Crystal  Space group  System  Functional  Remark  Result  experiment
Nb-Pt-Ni compound NbPtNi  Imm2  -  GGA-PBEsol  -  formation energy from the elements -0.52 eV/atom  -
FeMoPBi  Pm  -  vdW-DF-C09  -  DOS near E_F (about ±0.2 eV) 0.888 states/eV per atom; degree of spin polarisation around E_F -8.46 %; maximum site-projected spin moment 1.060 μB  -
SiO2  P3_121  (0001) in-plane biaxial strain of +3.6%, no out-of-plane cell relaxation  GGA-PBEsol  -  lowest zone-centre optic mode frequency (negative when imaginary) 95.35 cm-1; mean electronic dielectric constant ε_∞ 2.402; static refractive index n(0) averaged over directions 1.550; birefringence Δn (n_e − n_o) -0.002  unstrained SiO2 (quartz, P3121): refractive index = 1.544 (at 589 nm, birefringent), size of the birefringence = 0.009 (amethyst quartz); unstrained SiO2 (α-quartz, P3121): electronic permittivity = 2.4
palladium selenide PdSe  P4_2/m  -  r²SCAN  -  formation energy from the elements -0.40 eV/atom  -
cubic BaTiO3  Pm-3m  +3.6% shear deformation between [110] and [001]  mBJ  doubtful  harmonic average of the effective mass of holes over crystal directions 1.408 m0  -
YAlO3  I4/mcm  -  PBEsol+D3(BJ)-ATM  -  atomic volume 9.8 Å^3/atom  YAlO3 (P63/mmc): volume = 12.34 Å³/atom (diffraction)
indium gallium selenide InGaSe3  R32  -  r²SCAN  -  C33 110.8 GPa; C44 13.21 GPa; Poisson's ratio ν_H in the Hill approximation 0.370; longitudinal wave velocity of the polycrystalline aggregate 4.045 km s⁻¹; transverse acoustic velocity v_T in polycrystalline form 1.835 km s⁻¹; θ_D^el 214.6 K  -
Mn-Rh-Co compound MnRh6Co  P-6m2  uniaxial [1-100] strain of -3.6%  GGA-PBE  -  avg. transverse strain ε_T 1.044 %  -
Rb6GaAlO6  Cm  -  SevenNet-l3i5 (machine-learned potential)  -  atomic volume 20.8 Å^3/atom  -
CdZnSSe  P3m1  biaxially strained by -2% in the (0001) plane  GGA-PBEsol  -  harmonic average of the effective mass of holes over crystal directions 0.228 m0; E_strain 6.469 meV per atom; average in-plane normal stress (+ tensile, − compressive) -2.085 GPa  -
B3NP2  P3m1  -  WC  -  effective mass of electrons 0.41 m0  -
titanium cobalt germanide Ti4Co7Ge6  Im-3m  -  MACE-MPA-0 (machine-learned potential)  -  formation energy from the elements -0.51 eV/atom  -
Al2B2N2AsP  P-6m2  -  PBE+D3(BJ)  -  atomic volume 14.5 Å^3/atom  -
Pb2Si4C3Ge3  P3m1  keeping the Sn2Si4C3Ge3 lattice  rev-vdW-DF2  -  mean nearest-neighbour distance 2.186 angstrom; d_avg (Pb site to first-shell neighbours) 3.114 angstrom  -
ordered Ta0.25Nb0.75N  P-6m2  uniaxial [0001] strain of +0.75%  GGA-PBEsol  -  a-axis length 5.856 angstrom; c lattice constant 2.882 angstrom; ρ 10.01 g/cc; mean nearest-neighbour distance 2.213 angstrom; shortest center-to-vertex distance in the Nb coordination polyhedron 2.218 angstrom; d_max from Nb to its first coordination shell 2.229 angstrom  -
lanthanum indium scandium oxide LaInSc2O6  R3  -  MACE-MPA-0 (machine-learned potential)  without LO-TO splitting  ω_max(Γ) 586 cm-1  -
titanium vanadium oxide Ti3VO8  C2/m  biaxially strained by +1.5% in the (100) plane  PW91+U  -  net spin moment 0.08 Bohr magnetons per atom  -
ordered Hg0.5Zn0.5S  R3m  biaxially strained by +2% in the (0001) plane  Stillinger-Weber (force field)  without LO-TO splitting  ω_max(Γ) 442 cm-1  -
NaBiHf2O6  P4mm  -  mBJ  -  effective mass of electrons 1.05 m0  -
rock-salt ZnO  Fm-3m  -  SCAN  doubtful: it includes the strain energy of another functional's geometry  energy difference ΔE with respect to the wurtzite phase 111.3 meV per atom  -
graphite (C)  P6_3/mmc  biaxially strained by +3% in the (0001) plane  LDA  without LO-TO splitting  ω_max(Γ) 1390 cm-1  unstrained C (graphite, P63/mmc): highest zone-centre phonon = 1587 cm⁻¹ (single crystal, E1u mode, infrared-active)
EuB2C2  P4_2/mmc  -  PBE+U  -  a-axis length 3.817 angstrom; c lattice constant 8.094 angstrom  -
TbAl4  Imma  -3% biaxial strain in the (001) plane, other dimensions held  MACE-MPA-0 (machine-learned potential)  -  E_strain 21.18 meV per atom; average in-plane normal stress (+ tensile, − compressive) -6.428 GPa  -
erbium iron carbide Er2FeC4  Ibam  -  GGA-PBE  -  formation energy from the elements -0.32 eV/atom  -
CdZnSeTe  P3m1  +1.5% biaxial strain in the (11-20) plane  GGA-PBE  -  harmonic average of the effective mass of holes over crystal directions 0.166 m0; E_strain 3.028 meV per atom; average in-plane normal stress (+ tensile, − compressive) 1.160 GPa  -
AgCu3OS  R3m  -  PBE+U+D3  -  lowest zone-centre optic mode frequency (negative when imaginary) 52.12 cm-1  -
BaCaMg2Zn2  Amm2  +1% biaxial strain in the (100) plane  MACE-MPA-0 (machine-learned potential)  -  atomic volume 26.7 Å^3/atom  -
Ir-Al compound IrAl3  Pmm2  -  GGA-PBEsol  -  K_0 157 GPa  -
magnesium tin zinc oxide MgSn2ZnO4  P4mm  -  r2SCAN+rVV10  -  effective mass of electrons 0.37 m0  -
Ga2AlP3  P3m1  -  GGA-PBE  -  lowest zone-centre optic mode frequency (negative when imaginary) 72.02 cm-1  -
TlGeN2  P6_3/mmc  -  GGA-PBEsol  -  ρ 7.759 g/cc; mean nearest-neighbour distance 1.908 angstrom; a-axis length 3.576 angstrom; c lattice constant 11.79 angstrom; avg. NN distance at the Tl site (6 neighbors) 2.387 angstrom  -
titanium vanadium silicide TiVSi4  F222  biaxially strained by -1% in the (100) plane  GGA-PBE  -  DOS near E_F (about ±0.2 eV) 0.320 states/eV per atom; E_strain 3.183 meV per atom; average in-plane normal stress (+ tensile, − compressive) -4.156 GPa  -